At the r²SCAN level, monoclinic OsInSr2O6 in P21/c shows a ρ_calc of 7.28 g/cm3, a formation energy ΔEcp relative to the most competing phases of -36 meV atom⁻¹ and a cohesion energy of 5.33 eV per atom.

According to r2SCAN+U, triclinic Mo2MgLa4O12 in P-1 has a phonon mean free path at 50% cumulative lattice thermal conductivity at 300 K (BTE, r2SCAN+U) of 35.1 nm, a four-phonon contribution to the total scattering rate of heat-carrying phonons at 300 K (BTE, r2SCAN+U) of 6.7 % and a Δκ_lat/κ_lat on full isotopic enrichment of every element (r2SCAN+U, 300 K) of 0.15 %.

At the r2SCAN+rVV10 level, orthorhombic SnPb2O4 in Pbam shows a net magnetic moment μ of 0.00 μB/atom.

At the r2SCAN, with independent particles level, tetragonal CuWTi in P4/nmm shows an optical constant k of the film at 193 nm of 2.77, a refractive index n of the film at 193 nm of 1.47 and a thickness giving an optical density (OD) of 3 at a wavelength of 193 nm of 39 nm.

At the r²SCAN level, tetragonal Hf2Ba3O7 in I4/mmm shows a largest eigenvalue of κ_lat (r2SCAN, phonon BTE, T = 300 K) of 5.12 W/m-K and a lattice thermal conductivity enhancement on isotopic purification at 300 K (r2SCAN) of 0.21 %.

At the r2SCAN+rVV10 level, cubic Al3Se4 in P-43m shows an enthalpy of formation of -0.77 eV per atom.

At the r2SCAN+rVV10 level, monoclinic VTaC in P2/m shows an incompressibility of 254 GPa.

At the r²SCAN level, monoclinic Nb2Ta4C5 in C2/m shows a current spin polarisation (positive for majority spin) of 0.00 %, a smallest principal plasma frequency of 3.31 eV, a highest Drude plasma frequency along any direction of 4.12 eV, a ρ × λ of 17.1 10⁻¹⁶ Ω m², a resistivity × electron MFP, best axis of 14.6 10⁻¹⁶ Ω m² and a worst-axis ρλ product of 22.8 10⁻¹⁶ Ω m².

According to r²SCAN, orthorhombic Ag2GeS3 in Cmc21 has a ρ_calc of 4.76 g/cm3, a formation energy ΔEcp relative to the most competing phases of 5 meV atom⁻¹ and a cohesion energy of 3.36 eV per atom. When Ag2GeS3 (Cmc21) is measured, the density is 4.828 g/cm³ (orthorhombic, calculated from lattice parameters, X-ray).

At the r²SCAN level, orthorhombic Li2SiO3 in Cmc21 shows a largest eigenvalue of κ_lat (r2SCAN, phonon BTE, T = 300 K) of 16.25 W/m-K.

At the r²SCAN level, monoclinic IrMnCl6 in C2 shows an enthalpy of formation of -1.03 eV per atom.

According to r²SCAN, orthorhombic Cu2BaAs4 in Fddd has an enthalpy of formation of -0.48 eV per atom.

At the r²SCAN level, hexagonal InY3N2 in P63/mmc shows a direction-averaged CLTE at 300 K (full QHA with r2SCAN) of 9.2 ppm/K and a fraction of the positive contribution to thermal expansion canceled by modes with negative Grüneisen parameters at 300 K (r2SCAN) of 0.00 %.

At the r2SCAN+U+rVV10 level, α-CuI2O6 (remark: without scattering by spins) shows a lattice thermal conductivity along the a axis at 300 K from the Boltzmann transport equation with r2SCAN+U of 2.27 W/m-K, a lattice thermal conductivity along the b axis at 300 K (BTE, r2SCAN+U) of 1.56 W/m-K, a κL along c at 300 K (r2SCAN+U, phonon BTE) of 2.26 W/m-K, an orientation-averaged κph at 300 K with all elements monoisotopic (Boltzmann transport, r2SCAN with a Hubbard U correction) of 2.06 W/m-K and a highest directional κL at 300 K (vdW-corrected r²SCAN+U) of 2.74 W/m-K.

At the Boltzmann equation in r2SCAN+rVV10 level, rhombohedral InGeTe3 in R-3 (temperature: 300) shows a lattice thermal conductivity (κxx + κyy + κzz)/3 at 300 K (r2SCAN, BTE) of 1.78 W/m-K, a lowest directional κL at 300 K (r2SCAN, phonon BTE) of 0.72 W/m-K, a lattice thermal conductivity anisotropy ratio κ_max/κ_min at 300 K (BTE, r2SCAN) of 3.23, a ⟨Γ/ω⟩ (phonon BTE, r2SCAN, 300 K) of 2.69 % and a relative coherence contribution to the lattice thermal conductivity at 300 K (BTE, r2SCAN) of 5.71 %. Experimentally, InGeTe3 (R-3) has a thermal conductivity of 0.78 W/(m K) (polycrystal, 295 K, laser flash with Dulong-Petit heat capacity).

At the r²SCAN level, the tetragonal Mo5Ge3 (001) surface in I4/mcm shows a surface energy per unit area of 1.85 J m-2.